Simulation summary

## SnGe2SiO8 (No. 12), -1.5% biaxial strain in the (001) plane
LDA results
m_h* (harmonic average over directions): 1.377 mₑ
energy relative to the unstrained structure: 5.413 meV per atom
average in-plane normal stress (+ tensile, − compressive): -6.182 GPa

## Rb2LuAgI6 (No. 225)
r2SCAN results
calculated E_g: 2.71 eV

## TiNbO4 (I-4m2), +1.2% biaxial strain in the (001) plane
HSE06 results
highest spin moment of any atom: 0.626 Bohr magnetons

## GaAl6Sb7 (No. 119), +1% biaxial strain in the (001) plane
PET-OMat-S (machine-learned potential) results
volume per atom: 30.5 Å³ per atom

## CuIn2SnO6 (P-6m2)
MACE-MPA-0 (machine-learned potential) results
ΔE_f: -1.38 eV per atom

## BeHgZn2Te4 (No. 5), +0.8% biaxial strain in the (001) plane
PBEsol results
volume per atom: 28.2 Å³ per atom

## Hf2Pd (I4/mmm)
r2SCAN results
volume per atom: 19.2 Å³ per atom
observed: volume = 19.48 Å³/atom (diffraction)

## SiGe5N8 (No. 6), -1% biaxial strain in the (010) plane
PBE+D3(BJ) results
electron effective mass: 0.30 mₑ

## Ag3Cu5O4 (No. 5)
mBJ results
m_h* (harmonic average over directions): 0.842 mₑ

## W2MoSi6 (C222), -0.8% biaxial strain in the (100) plane
r2SCAN results
volume per atom: 13.2 Å³ per atom

## YNbO4 (yttrium niobate) (No. 115)
r2SCAN+D3(BJ)-ATM results
lowest optical-branch frequency at the BZ center (negative for an imaginary mode): -203.9 cm^-1

## Pt5Ni3Ge2Si6 (No. 6)
PET-OMat-S (machine-learned potential) results
ΔE_f: -0.54 eV per atom

## Fe2IrNi5 (No. 139), at 16 GPa
PBE results
magnetic moment: 1.17 Bohr magnetons per atom

## cubic thorium dioxide, -1% biaxial strain in the (001) plane
r2SCAN results
volume per atom: 14.4 Å³ per atom
observed: unstrained ThO2 (Fm-3m): volume = 14.57 Å³/atom (diffraction)

## kesterite-type Cu2HgSnS4
optB88-vdW results
calculated E_g: 0.00 eV
observed: Cu2HgSnS4 (I-42m): band gap = 0.83 eV (powder, UV/Vis/NIR diffuse reflectance)

## Ga3TeSeS, ultrathin sheet
r2SCAN results
lattice parameter along the a axis: 3.827 angstrom
unit cell dimension b: 19.74 angstrom
average nearest-neighbor distance ⟨d_NN⟩: 2.431 angstrom
thickness excluding van der Waals radii: 5.203 angstrom
min. Te–1NN distance: 2.627 angstrom
distance from Te to its farthest first-shell neighbor: 2.665 angstrom

## Be5Au (No. 216)
PBEsol results
average DOS within approximately ±0.2 eV of the Fermi level: 0.154 states/eV per atom
G_VRH: 125.4 GPa
Young's modulus E in the Hill approximation: 292.5 GPa
C11: 327.7 GPa
C12: 55.39 GPa
C44: 118.7 GPa

## L12 VPd3
MACE-MPA-0 (machine-learned potential) results
incompressibility: 177 GPa
observed: VPd3 (I4/mmm): bulk modulus = 180.3 GPa (ultrasonic sound velocities at 10 MHz)

## PbHgS2 (No. 166)
HSE06 results
calculated E_g: 0.71 eV

## V4Fe3AgO12 (No. 148)
PBE+U results
volume per atom: 10.5 Å³ per atom

## GaIn6P7 (No. 160)
HSE06 results
calculated smallest valence-to-conduction band gap at the same k-point: 1.323 eV

## Pb2HfNbO6 (No. 160), at 9 GPa
PET-MAD-S 1.6 (machine-learned potential) results
enthalpy difference with respect to the P4/mmm structure: 10.48 meV per atom

## SrSe (strontium selenide) (No. 225)
LDA results
volume per atom: 28.9 Å³ per atom
observed: volume = 30.23 Å³/atom (diffraction)

## HfZn3 (Pm-3m)
LDA results
C44: 100.3 GPa
Hill-averaged Poisson ratio: 0.300
longitudinal sound speed in the polycrystalline material: 4.520 km/s
S-wave velocity of the polycrystalline material: 2.414 km/s
θ_D from the mean sound velocity: 327.0 K

## PbMgI4 (No. 166)
rev-vdW-DF2 results
volume per atom: 37.4 Å³ per atom

## SnPt2MoS8 (No. 8)
rVV10 results
ΔE_f: -0.46 eV per atom

## In6Ga2Te7S (No. 38), +1% uniaxial strain along [100]
r2SCAN results
energy relative to the unstrained structure: 0.523 meV per atom
applied uniaxial stress (σ > 0 for tension): 0.562 GPa

## MgBeSe2 (No. 166)
vdW-DF-cx results
remark: doubtful: the cell isn't fully relaxed
C13: 74.66 GPa
C33: 190.9 GPa
C44: 78.69 GPa

## Ag3Cu3AlSn (Pm)
MACE-MPA-0 (machine-learned potential) results
volume per atom: 16.0 Å³ per atom

## Hf3ZrS7Se (No. 8)
PET-OMat-S+D3(BJ) (machine-learned potential) results
remark: without LO-TO splitting
top zone-centre optical mode: 337 cm^-1

## CoNi2Si6 (No. 164), +4.5% shear strain between [1-100] and [0001]
GFN1-xTB (tight binding) results
energy relative to the unstrained structure: 1.330 meV per atom
σ_shear: 0.678 GPa

## GaP (gallium phosphide) (No. 166), +1% biaxial strain in the (11-20) plane, other dimensions held
PBE+D4 results
m_h* (harmonic average over directions): 0.208 mₑ
energy relative to the unstrained structure: 3.060 meV per atom
average in-plane normal stress (+ tensile, − compressive): 1.964 GPa
observed: unstrained GaP (F-43m): hole mass = 0.6 m_e (single value)